{"formula": "TaNb3P4", "sg": "C2", "case": "-0.5% uniaxial strain along [100]", "xc": "PET-OMat-S+D3(BJ) (machine-learned potential)", "volume [Å³/atom]": 15.5}
{"formula": "cubic BaTiO3", "sg": "Pm-3m", "case": "-4.5% biaxial strain in the (110) plane", "measured": "unstrained BaTiO3 (Pm-3m): volume 12.86 Å³/atom (diffraction)", "xc": "PBEsol", "volume [Å³/atom]": 11.8}
{"formula": "Zr3N2O3", "sg": "Cmcm", "case": "+2.4% biaxial strain in the (001) plane", "xc": "SevenNet-0 (machine-learned potential)", "volume [Å³/atom]": 15.2}
{"formula": "ordered Sn₀.₂₅Ge₀.₂₅Si₀.₅O₂", "sg": "C2", "case": "+1.2% biaxial strain in the (100) plane", "xc": "LDA", "remark": "doubtful: it relaxed to a cell whose proportions differ from the given one's by over 8%", "volume [Å³/atom]": 12.8}
{"formula": "Cs₂HBr", "sg": "P4/mmm", "xc": "PET-MAD-S 1.6 (machine-learned potential)", "volume [Å³/atom]": 34.8}
{"formula": "VAl", "sg": "P6̄m2", "case": "+0.75% biaxial strain in the (0001) plane", "xc": "PBE", "volume [Å³/atom]": 14.7}
{"formula": "ordered Zr₀.₂₅Ti₀.₇₅Si", "sg": "Cmc2₁", "case": "+1.5% biaxial strain in the (100) plane", "xc": "r²SCAN", "volume [Å³/atom]": 15.8}
{"formula": "NiMn₂Fe₂", "sg": "I4mm", "xc": "PBEsol", "remark": "not the ground state", "volume [Å³/atom]": 11.0}
{"formula": "KSbV2O8", "sg": "R-3", "xc": "PBE", "volume [Å³/atom]": 16.3}
{"formula": "ZrTi₃CrN₅", "sg": "I4mm", "xc": "PET-OMat-S (machine-learned potential)", "volume [Å³/atom]": 10.1}
{"formula": "GeSiN₂O", "sg": "Cm", "case": "-0.75% biaxial strain in the (001) plane", "xc": "PBE", "volume [Å³/atom]": 12.9}
{"formula": "SnSi₅C₆", "sg": "P3m1", "case": "-0.8% biaxial strain in the (0001) plane", "xc": "PBE", "volume [Å³/atom]": 11.3}
{"formula": "BiSrO₂I", "sg": "Cmcm", "case": "-0.5% uniaxial strain along [100]", "measured": "unstrained BiSrO2I (Cmcm): volume 22.80 Å³/atom (diffraction)", "xc": "PBEsol+D3", "volume [Å³/atom]": 21.9}
{"formula": "ordered BiIn₀.₅Ga₀.₅O₃", "sg": "P3̄m1", "xc": "MACE-MPA-0 (machine-learned potential)", "volume [Å³/atom]": 15.3}
{"formula": "AsAl₂BN₄", "sg": "Cm", "case": "at 6 GPa", "xc": "r²SCAN", "volume [Å³/atom]": 9.3}
{"formula": "Ta₂NbTi₂C₅", "sg": "R3m", "case": "-2% uniaxial strain along [0001]", "xc": "MACE-MPA-0 (machine-learned potential)", "volume [Å³/atom]": 10.7}
{"formula": "ordered Hf₀.₂₅Zr₀.₂₅Ti₀.₅Si", "sg": "Pmmm", "case": "at 20 GPa", "xc": "r²SCAN", "volume [Å³/atom]": 14.2}
{"formula": "Cr3S4-type triiron tetraselenide", "case": "spins alternating (010) planes", "measured": "Fe3Se4 (C2/m): volume 17.70 Å³/atom (diffraction)", "xc": "PBE", "volume [Å³/atom]": 16.5}
{"formula": "ordered Ta₀.₂Nb₀.₈P", "sg": "Amm2", "xc": "PET-OMat-S (machine-learned potential)", "volume [Å³/atom]": 16.2}
{"formula": "beta-scandium", "measured": "Sc (P63/mmc): volume 24.97 Å³/atom (diffraction)", "xc": "PBEsol", "volume [Å³/atom]": 23.8}
{"formula": "Mo₂Nb₃CN₄", "sg": "Amm2", "case": "-0.75% biaxial strain in the (001) plane", "xc": "WC", "volume [Å³/atom]": 10.4}
{"formula": "YInN2", "sg": "P4/mmm", "case": "at 3 GPa", "xc": "PBE", "volume [Å³/atom]": 13.8}
{"formula": "Si₂GeO₆", "sg": "C222", "case": "+2% uniaxial strain along [100]", "xc": "rigid-ion Morse (force field)", "volume [Å³/atom]": 15.0}
{"formula": "Al₂CoTi", "sg": "Fm3̄m", "case": "at 4.5 GPa", "xc": "PBEsol", "volume [Å³/atom]": 13.1}